Calculations on CdZn2STe2 (I-4m2) (-3% uniaxial strain along [001]) with HSE06 yield a volume per atom of 27 Å³ per atom.

Calculations on α-vanadium(V) oxide (+1.5% uniaxial strain along [010]) with r2SCAN yield a volume per atom of 13 Å³ per atom. Measurements on unstrained V2O5 (Pmmn) find a volume of 12.91 Å³/atom (diffraction).

With GFN1-xTB (tight binding), we obtain for CoSi (Pnma) (remark: doubtful: it relaxed to a cell whose proportions differ from the given one's by over 8%) a volume per atom of 13 Å³ per atom.

Calculations on monoclinic Sc$_{4}$Te$_{7}$Se (No. 8) with BEEF-vdW yield a volume per atom of 27 Å³ per atom.